{"compound": "SbIn2P3", "space_group": "P-6m2", "method": "PET-OMAD-S (machine-learned potential)", "VRH shear modulus G [GPa]": 25.49, "E_VRH [GPa]": 68.63, "elastic stiffness c11 [GPa]": 95.34, "elastic stiffness c12 [GPa]": 61.38, "elastic stiffness c13 [GPa]": 50.69, "elastic stiffness c33 [GPa]": 166.4}
{"compound": "tetragonal BaO₂", "system": "applied [001]–[100] shear of +3.6%", "method": "PBE", "theoretical minimum direct band gap [eV]": 2.335}
{"compound": "Al1 Bi2 Ga2 N5", "space_group": "I4̄m2, No. 119", "method": "PET-OMAD-S (machine-learned potential)", "cell volume per atom [Å^3/atom]": 14}
{"compound": "Al1 Ga4 In3 N8", "space_group": "Pm, No. 6", "method": "PBE", "cell volume per atom [Å^3/atom]": 13}
{"compound": "Al1 Cu1 F4", "space_group": "Cmmm, No. 65", "method": "HSE06", "theoretical electronic band gap [eV]": 2.9}
{"compound": "Co1 Si1 V1", "space_group": "Pnma, No. 62", "method": "PBE", "cell volume per atom [Å^3/atom]": 12, "measured": "volume 12.23 Å³/atom (293 K, diffraction)"}
{"compound": "ZnSnCSe", "space_group": "I212121", "method": "r2SCAN+D3(BJ)", "remark": "doubtful: the gap is so narrow that the bands may be inverted", "average electron effective mass [m0]": 0.29}
{"compound": "O7 P2 V1", "space_group": "P2₁/c, No. 14", "system": "-2.4% biaxial strain in (001), no Poisson relaxation", "method": "PBEsol", "net magnetization [μB/atom]": 0.1}
{"compound": "WMo3N4", "space_group": "P-3m1", "system": "-2.25% uniaxial strain along [0001]", "method": "PET-MAD-S 1.6 (machine-learned potential)", "cell volume per atom [Å^3/atom]": 10}
{"compound": "Mo1 S4 W1", "system": "free-standing 2D crystal, in-plane εxx = εyy = +0.5%", "method": "GLLB-SC", "hole effective mass mh* harmonically averaged over directions [m0]": 2.005}
{"compound": "Cd1 Mg1 O3 Zn1", "space_group": "P3m1, No. 156", "system": "uniaxial strain ∥ [11̄00]: +1.5%", "method": "PBE", "remark": "without LO-TO splitting", "top zone-centre optical mode [cm^-1]": 504}
{"compound": "Ga1 In1 P2", "space_group": "P3m1, No. 156", "system": "uniaxial strain ∥ [0001]: +1%", "method": "GW (G0W0 from PBE)", "theoretical minimum direct band gap [eV]": 1.260, "measured": "unstrained Ga1 In1 P2 (alloy, F-43m): band gap 1.9 eV (295 K)"}
{"compound": "Ni1 Si4 Ti1", "space_group": "F222, No. 22", "system": "P = 20 GPa", "method": "LDA (VWN)", "density of states N(E) averaged over approximately EF ± 0.2 eV [states/eV per atom]": 0.534}
{"compound": "Nb1 Si6 Ta2", "space_group": "C222, No. 21", "method": "r2SCAN+rVV10", "remark": "doubtful: it includes the strain energy of another functional's geometry", "formation energy from the elements [eV per atom]": -0.5}
{"compound": "InGaSTe2", "system": "sheet, on the lattice of InSbSTe2", "method": "PBEsol", "average nearest-neighbor distance [angstrom]": 2.775, "thickness between the outermost atoms [angstrom]": 6.312, "avg. NN distance at the Ga site (3 neighbors) [angstrom]": 2.548}
{"compound": "Al2 Ga1 N4 Y1", "space_group": "P4̄2m, No. 111", "system": "+1% axial strain along [001] at fixed cross-section", "method": "LAK", "theoretical minimum direct band gap [eV]": 3.370}
{"compound": "Ge2 La1 Ru2", "space_group": "I4/mmm, No. 139", "system": "-1% (110) biaxial strain", "method": "PBEsol", "lattice parameter along the a axis [angstrom]": 4.262, "c lattice constant [angstrom]": 9.952, "D_calc [g/cm³]": 8.934, "average nearest-neighbor distance [angstrom]": 2.594, "shortest bond length from La to its first coordination sphere [angstrom]": 3.272, "distance from La to its farthest first-shell neighbor [angstrom]": 3.644, "measured": "unstrained Ge2 La1 Ru2 (I4/mmm): a = 4.314, c = 10.129 Å (polycrystal, X-ray diffraction)"}
{"compound": "Cd3 In1", "space_group": "Immm, No. 71", "system": "uniaxial strain ∥ [100]: -0.8%", "method": "PBEsol", "remark": "doubtful", "energy relative to the unstrained structure [meV/atom]": 0.639}
{"compound": "Al1 As3 Ga2", "space_group": "P3m1, No. 156", "method": "PBEsol", "D_calc [g/cm³]": 4.752, "average nearest-neighbor distance [angstrom]": 2.452, "lattice parameter along the a axis [angstrom]": 3.998, "c lattice constant [angstrom]": 19.75, "avg. NN distance at the As site (4 neighbors) [angstrom]": 2.455}
{"compound": "Bi1 Cu1 O1 Se1", "space_group": "P4/nmm, No. 129", "system": "P = 2.5 GPa", "method": "r2SCAN", "lowest optical phonon frequency at Γ (imaginary shown as negative) [cm^-1]": 40.00}
{"compound": "Cu2SeBr2", "space_group": "Pmmm", "method": "r2SCAN+D3(BJ)", "density of states N(E) averaged over approximately EF ± 0.2 eV [states/eV per atom]": 0.778}
{"compound": "TiMoN", "space_group": "R3m", "method": "PBEsol", "density of states N(E) averaged over approximately EF ± 0.2 eV [states/eV per atom]": 0.567, "average Fermi velocity [10⁵ m/s]": 3.664}
{"compound": "LiAgIn2S4", "space_group": "I-4", "method": "r2SCAN+D3(BJ)", "cell volume per atom [Å^3/atom]": 23}
{"compound": "TiTaMo2", "space_group": "Pmmm", "method": "PBEsol", "formation energy from the elements [eV per atom]": -0.1}